VNa2KO4 (space group I-42m, tetragonal)
functional: DFT-r2SCAN
calculated maximum gap around the Fermi energy: 4.315 eV
calculated energy of the lowest unoccupied state relative to the highest occupied state: 4.315 eV

CaIrO3-type magnesium metasilicate
functional: r2SCAN+D3(BJ)-ATM
calculated maximum gap around the Fermi energy: 6.120 eV
calculated energy of the lowest unoccupied state relative to the highest occupied state: 6.120 eV
measured: MgSiO3 (enstatite, Pbca): band gap 8.8 eV (300 K, normal-incidence specular reflectance)

Bi2Te2S (space group P-1, triclinic)
functional: PBE0+SOC
remark: doubtful
calculated maximum gap around the Fermi energy: 0.682 eV
calculated energy of the lowest unoccupied state relative to the highest occupied state: 0.682 eV
measured: Bi2Te2S (R-3m): band gap 0.22 eV (polycrystal, from the Seebeck coefficient against temperature)

wolframite nickel tungsten oxide, gold substituting for nickel, 1 of 4 replaced
functional: B3LYP
remark: not the ground state; doubtful
calculated maximum gap around the Fermi energy: 1.495 eV
measured: undoped NiWO4 (monoclinic wolframite, P2/c): band gap 3.0 eV (powder, 300 K, optical absorption)

SnAgLa3Se7 (space group P6_3, hexagonal)
functional: DFT-PBEsol
calculated maximum gap around the Fermi energy: 1.179 eV
calculated energy of the lowest unoccupied state relative to the highest occupied state: 1.179 eV

KH8N3 (space group C222_1, orthorhombic)
functional: DD-r2SCANH
calculated maximum gap around the Fermi energy: 6.030 eV
calculated energy of the lowest unoccupied state relative to the highest occupied state: 6.030 eV

AuSiAs (space group P1, triclinic)
functional: vdW-DF-C09
calculated maximum gap around the Fermi energy: 0.460 eV
calculated energy of the lowest unoccupied state relative to the highest occupied state: 0.460 eV

TiHfS3Se (space group Cm, monoclinic)
functional: HSE06+D3(BJ)
calculated maximum gap around the Fermi energy: 0.806 eV
calculated energy of the lowest unoccupied state relative to the highest occupied state: 0.806 eV

iron trichloride (space group P1, triclinic), tin substituting for iron (site 1 of 2), 1 of 8 replaced
functional: r2SCAN+D3(BJ)
calculated maximum gap around the Fermi energy: 1.097 eV
calculated energy of the lowest unoccupied state relative to the highest occupied state: 0.320 eV

Al6GaP7 (space group R3, rhombohedral)
functional: DFT (LDA)
calculated maximum gap around the Fermi energy: 1.464 eV
calculated energy of the lowest unoccupied state relative to the highest occupied state: 1.464 eV

monoclinic lanthanum orthovanadate
functional: B3PW91
calculated maximum gap around the Fermi energy: 5.418 eV
calculated energy of the lowest unoccupied state relative to the highest occupied state: 5.418 eV
measured: band gap 3.5 eV (monoclinic monazite, powder)

HgZnSTe (space group P63mc)
functional: r2SCAN0
calculated maximum gap around the Fermi energy: 1.406 eV
calculated energy of the lowest unoccupied state relative to the highest occupied state: 1.406 eV

VNi2PO7 (space group Cm, monoclinic), neutral antisite vanadium on the nickel sublattice, 33 atoms/cell
functional: HISS
calculated maximum gap around the Fermi energy: 3.295 eV
calculated energy of the lowest unoccupied state relative to the highest occupied state: 3.295 eV
total spin moment per cell: 13 μ_B
maximum local spin moment: 1.795 μ_B

Al3Ga2In2As7 (space group Cm, monoclinic), neutral antisite gallium on the aluminum sublattice (site 3 of 3), 56 atoms/cell
functional: DFT-HSE06
calculated maximum gap around the Fermi energy: 1.122 eV
calculated energy of the lowest unoccupied state relative to the highest occupied state: 1.122 eV

K4PbF6 (space group R-3c), neutral Cu interstitial, 44-atom cell
functional: DFT-HSE06
calculated maximum gap around the Fermi energy: 1.805 eV
calculated energy of the lowest unoccupied state relative to the highest occupied state: 1.688 eV
total spin moment per cell: 1 μ_B
maximum local spin moment: 0.259 μ_B

ScVO4 (space group Cmcm), Hf substituting for V, 1 in 6
functional: r2SCAN+rVV10
calculated maximum gap around the Fermi energy: 3.066 eV
calculated energy of the lowest unoccupied state relative to the highest occupied state: 0.105 eV
measured: undoped ScVO4 (I41/amd): optical gap 3.49 eV (77 K, lowest band of the luminescence excitation spectrum)

strontium molybdate(VI) (space group C2/c, monoclinic), tellurium substituting for molybdenum, 1 of 4 replaced
functional: DFT-HSE06
calculated maximum gap around the Fermi energy: 5.254 eV
calculated energy of the lowest unoccupied state relative to the highest occupied state: 5.254 eV

TiHfGe2O8 (space group Imm2, orthorhombic), neutral oxygen vacancy defect (site 2 of 4), 24 atoms/cell
functional: DFT-HSE06
calculated maximum gap around the Fermi energy: 1.991 eV
calculated energy of the lowest unoccupied state relative to the highest occupied state: 1.991 eV

silver potassium carbonate (space group Pcca, orthorhombic), neutral carbon vacancy defect, 24 atoms/cell
functional: WC
remark: doubtful
calculated maximum gap around the Fermi energy: 1.200 eV

SnPb4SeTe4 (space group I4mm, tetragonal)
functional: optB86b-vdW
calculated maximum gap around the Fermi energy: 0.364 eV
calculated energy of the lowest unoccupied state relative to the highest occupied state: 0.364 eV

dipotassium tritelluride (space group Pnma, orthorhombic)
functional: DFT-HSE06
calculated maximum gap around the Fermi energy: 1.351 eV
calculated energy of the lowest unoccupied state relative to the highest occupied state: 1.351 eV

GeBi2Te4 (space group R-3m), Gd substituting for Bi, 1 in 8
functional: rVV10
calculated maximum gap around the Fermi energy: 0.642 eV
calculated energy of the lowest unoccupied state relative to the highest occupied state: 0.642 eV
measured: undoped GeBi2Te4 (R-3m): band gap 0.18 eV

Zn2Cd5Se7 (space group R3m, rhombohedral), bismuth substituting for selenium (site 3 of 7), 1 of 21 replaced
functional: DFT-HSE06
calculated maximum gap around the Fermi energy: 0.636 eV
calculated energy of the lowest unoccupied state relative to the highest occupied state: 0.636 eV
total spin moment per cell: 1 μ_B
maximum local spin moment: 0.262 μ_B

RbCl3 (space group P-1, triclinic), sulfur substituting for chlorine (site 2 of 3), 1 of 18 replaced
functional: PBE0-1/3
calculated maximum gap around the Fermi energy: 3.658 eV
calculated energy of the lowest unoccupied state relative to the highest occupied state: 3.658 eV
total spin moment per cell: 1 μ_B
maximum local spin moment: 0.463 μ_B